CoNiGeSi (P21), -0.5% biaxial strain in the (100) plane
functional: PET-OMat-S (machine-learned potential)
volume: 11.9 Å³/atom

LiMgPdSn-type VMnCoAl
functional: rSCAN
volume: 11.5 Å³/atom

chalcopyrite BeSiN2, ε_[001] = -1.6%, uniaxial
functional: MACE-MPA-0 (machine-learned potential)
volume: 8.4 Å³/atom
observed: unstrained BeSiN2 (Pna21): volume 8.36 Å³/atom (diffraction)

CuIn2GeO6 (P-6m2, hexagonal)
functional: DFT-LDA
volume: 11.4 Å³/atom

PbZnS2 (I4/mcm)
functional: DFT (PBE)
volume: 21.5 Å³/atom

SiC3 (Pmm2), at 2 GPa
functional: DFT-LDA
volume: 10.7 Å³/atom

Ti5NbN6 (C2/m, monoclinic), -3% (001) biaxial strain
functional: DFT (PBEsol)
volume: 9.1 Å³/atom

PtCoOSe (R3m), -1.5% uniaxial strain along [11-20]
functional: DFT (PBE)
volume: 14.1 Å³/atom